DFT results

DFT (PBEsol) predicts that IrMo₄Al₅ [P4/mmm] has an atomic volume of 14.8 Å³ per atom. PET-OMat-S (machine-learned potential) predicts that ordered SnS₁.₂Te₀.₈ [P3m1] (remark: doubtful: it includes the strain energy of another functional's geometry) has a formation energy per atom of -0.18 eV per atom. HSEsol gives Na4NiPtSe4 [Cm] a computed lowest direct band-gap energy E_dir of 2.283 eV. r2SCAN-L gives CaMgPt4 [F-43m] a near-Fermi-level density of states (DOS, window half-width ≈ 0.2 eV) of 0.791 states/eV per atom. r2SCAN meta-GGA gives Cd₃Zn₃SeTe₅ [P3m1] an orientationally averaged effective hole mass (harmonic average) of 0.287 m_e. In experiments on S (Fddd) at ambient pressure, the volume is 26.15 Å³/atom (293 K, diffraction). r2SCAN+D3(BJ) predicts that sulphur (S) [P2₁/c] (at 1.5 GPa) has an atomic volume of 22.9 Å³ per atom. PBEsol+DMFT predicts that Fe₃CoNi₄ [P4/mmm] has a largest long-lived d-shell local moment in the paramagnetic state of 2.096 Bohr magnetons and a maximum short-time (τ = 0) d-shell moment of 2.516 Bohr magnetons. PET-OMat-S (machine-learned potential) predicts that Zr₃RuSi₃ [C2/m] has a min. optical phonon freq. at Γ (imag. as negative) of 92.15 cm-1. Measurements on unstrained ZnO (wurtzite, P63mc) find a hole mass of 0.59 m_e. r2SCAN meta-GGA gives zinc(II) oxide (ZnO) [R3m] (-1% biaxial strain in the (10-10) plane) an orientationally averaged effective hole mass (harmonic average) of 0.589 m_e, an energy relative to the unstrained structure of 1.315 meV per atom and a ⟨σ_∥⟩ (tension positive) of -1.809 GPa. mBEEF gives AuCo₂Sn₂ [Pmma] (remark: doubtful: it includes the strain energy of another functional's geometry) a formation energy per atom of -0.10 eV per atom. HSE06 hybrid DFT gives FePtAl₂ [P4/mmm] a formation energy per atom of -0.58 eV per atom. HSE06 hybrid DFT predicts that CaHfCl₆ [R-3] has a formation energy per atom of -2.18 eV per atom. DFT (PBEsol) gives RbInI4O12 [C2] (+1% biaxial strain in the (001) plane, other dimensions held) an effective mass of electrons of 1.71 m_e. Measurements on IrSi (Pnma) find a formation enthalpy of -134 kJ/mol (298 K). HSE06 hybrid DFT gives iridium monosilicide (IrSi) [P2₁/c] a formation energy per atom of -0.82 eV per atom. DFT (PBEsol) predicts that bismuth-IV (+1.5% uniaxial strain along [001]) has a distance from bismuth to the furthest atom in its first coordination sphere of 3.683 Å and a mean lateral strain ε_lat of -0.565 %. RPA@PBEsol gives MnIr₂Si [Fm-3m] (remark: doubtful: it includes the strain energy of another functional's geometry) a formation energy per atom of -0.45 eV per atom.